Simulation summary

Within PBEsol, the (1 0 0) face of ZrTiSiGe in P2_1/m (film thickness 9.7 Å) is found to have a density of electronic states g(E) within roughly 0.2 eV on either side of the Fermi level of 0.864 states/eV per atom. The (1 0 1) face of defect stannite ZnIn2Se4 (film thickness 15.7 Å) was studied in PBE+D3, where its electron affinity χ equals 4.91 eV. Within PET-OMAD-S+D3(BJ) (machine-learned potential), ordered InSe0.625S0.375 in Cm is found to have an incompressibility of 35 GPa. Within PBEsol, Mg2Ag in I4/mmm (remark: without LO-TO splitting) is found to have a top zone-centre optical mode of 266 cm⁻¹. As measured, Sc (P63/mmc) has a work function of 3.5 eV. The (10-10) face of hcp Sc in P6_3/mmc (film thickness 11.5 Å) was studied in PBE, where its work function Φ equals 3.53 eV. The (1 1 0) face of rocksalt InSe (film thickness 6.3 Å) was studied in PET-OMat-S (machine-learned potential), where its surface energy per unit area equals 0.23 J m⁻². Within PBEsol, the (1 0 0) face of ordered In0.5Ga0.5N in Pmn2_1 (film thickness 6.8 Å) is found to have a VBM depth below vacuum of 5.60 eV. The (1 0 0) face of La2Si3N4O3 in P-42_1m (film thickness 7.8 Å) was studied in HSE03, where its theoretical electronic band gap equals 2.51 eV. SnGe2Si3N8 in Pm was studied in PBEsol, where its theoretical widest gap in the density of states around E_F equals 2.411 eV and its theoretical HOMO-LUMO gap equals 2.411 eV. Within PBE, MgZn3Si4N8 in P1 is found to have a CBM effective mass of 0.33 m_0. Within vdW-DF-cx, the (0 1 0) face of Pd5PtGe3 in Amm2 (film thickness 5.8 Å) is found to have a theoretical electronic band gap of 0.00 eV. Within PBE, MgZnSe2 in P3m1 is found to have a hole conductivity effective mass (directional harmonic mean) of 0.352 m_0. Within PBE, a neutral Ga vacancy (site 1 of 3) in Ga3AlO6 in Cm (30-atom cell) is found to have a net spin magnetisation per cell of 2.999 μ_B and a largest on-site spin moment of 0.419 μ_B. The (0 0 1) face of pyrite-type GeO2 (film thickness 4.8 Å) was studied in HSE06@PBE, where its VBM depth below vacuum equals 8.83 eV. The (1 0 0) face of ordered Ba0.5Sr0.5F2 in Pmn2_1 (film thickness 6.0 Å) was studied in HSE06@PBE, where its theoretical direct band gap equals 7.849 eV. Within PBE, a Ga_Zn center in ordered Mg0.5Zn0.5F2 in Cmmm (sublattice concentration 1/4) is found to have a lattice parameter a of 6.748 Å, a cell parameter along the b axis of 6.774 Å, a c lattice constant of 3.158 Å, a ⟨d_NN⟩ (dopant site, 6-fold coordination) of 2.132 Å and a ΔV_atom/V_atom of 2.187 %.